| compound | symmetry | functional | volume [Å³/atom] | measured |
|---|---|---|---|---|
| LaRh | Cmcm | DFT (LDA) | 22.0 | - |
| cubic SiP₂O₇ | Pa3̄ | SCAN | 11.2 | SiP2O7 (P21/c): volume 10.88 Å³/atom (diffraction) |
| CrF2 | P21/c | DFT-PBEsol | 13.0 | volume 12.96 Å³/atom (diffraction) |
| LaCu₂ | P6/mmm | DFT (LDA) | 19.1 | volume 20.81 Å³/atom (diffraction) |
| NaV₂O₅ | Pmmn | DFT-r2SCAN | 12.1 | volume 12.12 Å³/atom (diffraction) |
| Cu2SnS3 | Cc | vdW-DF-cx | 19.8 | volume 20.11 Å³/atom (diffraction) |
| CaTe₂O₅ | P2₁/c | DFT-PBE | 18.2 | volume 16.87 Å³/atom (293 K, diffraction) |
| orthorhombic ZnGeN₂ | Pna2₁ | DFT-r2SCAN | 11.4 | volume 11.40 Å³/atom (diffraction) |